Crystal & Symmetry & expt. & Method & Result \\
\hline
strontium indium aluminum fluoride SrInAlF6 & P312 & - & r²SCAN & energy offset between the first and second valence bands 2.41 eV \\
KCoP3O9 & P-6c2 & volume 13.25 Å³/atom (298 K, diffraction) & r2SCAN+U & volume per atom 13 Å^3/atom \\
Hf4CrZn3 & P4/mmm & - & r2SCAN + spin-orbit coupling & mL(Cr) with spins along the c direction -0.063 μB; orbital magnetic moment of chromium with spins along the a axis -0.066 μB \\
Sn4SbTe3 & I4/mmm & - & r2SCAN+rVV10 & spectral width of the hyperbolic regime 0.00 eV; average imaginary part of the interband relative permittivity (800–2500 nm) 49 \\
lanthanum cobalt rhodium arsenide La2Co3RhAs4 & P-4m2 & - & r²SCAN & normalized volume derivative of the magnetic moment, (V/M)(dM/dV) 1.60; bulk modulus 130 GPa \\
rubidium potassium plutonium chloride Rb2KPuCl6 & P21/c & - & r2SCAN+rVV10 & enthalpy of formation -2.4 eV atom⁻¹ \\
plutonium hafnium chloride PuHfCl6 & C2/m & - & HSE06 & calculated bandgap 0.0 eV \\
calcium zinc oxide Ca2ZnO3 & Immm & - & r²SCAN & Pugh's ductility index (B/G) 3.32; longitudinal wave velocity 6.54 km/s; transverse speed of sound 3.03 km/s; mean sound speed 3.41 km/s; Debye temperature (ΘD) 439 K; minimum lattice thermal conductivity 1.3 W m-1 K-1 \\
Ag2TeO4 & C2/m & - & r²SCAN & oxygen 2p occupation number per atom 5.0; centroid of the occupied O 2p PDOS (EF = 0) -3.88 eV \\
intermetallic TiNi4Zn5 & P4/mmm & - & r²SCAN & ħω_p 4.05 eV; rms Fermi velocity ⟨v_F²⟩^(1/2) 4.17 ×10⁵ m/s; ρ·λ 13.9 ×10⁻¹⁶ Ω m²; min. plasma freq. 3.91 eV; plasma frequency along the direction where it is highest 4.31 eV; ρλ product along the best axis 13.7 ×10⁻¹⁶ Ω m² \\
SrRhZn2 & R-3m & - & r²SCAN & reflectance dip wavelength 440 nm; dip reflectance 55 % \\
hafnium zinc germanide HfZnGe2 & P4/nmm & - & r²SCAN & ε″ (interband, 0.5 eV) 76; ε″ (interband, 0.75 eV) 43; ε″ (interband, 1 eV) 29; ε″ (interband, 1.25 eV) 27; ε″ (interband, 1.5 eV) 29; ε″ (interband, 2 eV) 26 \\
GaHfSbO6 & P42nm & - & r²SCAN & conduction-band effective mass 0.38 m₀ \\
NaRhP2O7 & P21 & - & r2SCAN shifted to the HSE06 gap & principal index of refraction at λ = 589 nm with vibration direction 50° from c 1.77; refractive index nb at 589 nm 1.84; refractive index at 589 nm in a direction 33° from the a axis 1.86 \\
BiAuO3 & Pbcm & - & r2SCAN shifted to the HSE06 gap & refractive index for 589 nm light polarised parallel to the a-axis 2.52; refractive index nb at 589 nm 2.67; RI at 589 nm (along c) 2.98 \\
C22H20CuN4O6 & P-1 & - & r2SCAN+rVV10 & hole effective mass along a direction 2° from [1−10] 21 m₀ \\